DFT results

Task: estimate the r2SCAN+rVV10 result for BiAsPoSe2 [P21/c].
Answer: computed E_gap 0.8 eV

Q: What does DFT-PBE give for nickel aluminum silicide (Ni5Al3Si2) [I4/m]?
A: The magnetic moment is 0.0 μB/atom.

Task: estimate the r2SCAN+rVV10 result for CoAgP2Se6 [P-31c].
Answer: magnetic moment 0.0 μB/atom

Task: estimate the DFT (r2SCAN) result for wolframite-type FeVO4 [P2/c].
Answer: cell volume per atom 10 Å³/atom
In experiments on FeVO4 (Cmcm), the volume is 11.86 Å³/atom (diffraction).

Q: What does DFT (r2SCAN) give for LaPtBiSb [P4/nmm]?
A: The magnetic moment is 0.0 μB/atom.

Task: estimate the PBE+U result for cesium cobalt iron oxide (Cs3Co3FeO8) [P-4].
Answer: computed direct gap E_g^dir 1.35 eV

Task: estimate the DFT-PBE result for FeNiAl2 [Fm-3m].
Answer: density 5.85 g/cm³, energy relative to competing phases 20 meV atom⁻¹, cohesive energy of the solid 4.63 eV atom⁻¹ and total DOS at the Fermi energy 0.44 per eV per atom

Task: estimate the r2SCAN+rVV10 result for disodium tin hexahydroxide (Na2Sn(OH)6) [R-3].
Answer: anodic limit vs. Na 3.20 V, reduction limit V_red (vs. Na) 1.22 V, theoretical Na capacity of the first oxidation plateau 201 mAh/g, specific capacity for the first step of reduction by sodium 134 mAh/g and width of the stable potential window against sodium 1.98 V

Task: estimate the r2SCAN+rVV10 result for rubidium aluminum silicide (RbAlSi) [C2/m].
Answer: cell volume per atom 31 Å³/atom

Task: estimate the hybrid DFT (HSE06) result for alpha-magnesium dihydride [P42/mnm].
Answer: computed E_gap 4.8 eV

Task: estimate the r2SCAN+rVV10 result for AgAuSe3 [P21/m].
Answer: density 7.30 g/cm³, energy relative to competing phases 112 meV atom⁻¹, cohesive energy of the solid 3.01 eV atom⁻¹ and total DOS at the Fermi energy 0.37 per eV per atom

Task: estimate the DFT (r2SCAN) result for SrAl2P2 [P63/mmc].
Answer: magnetic moment 0.0 μB/atom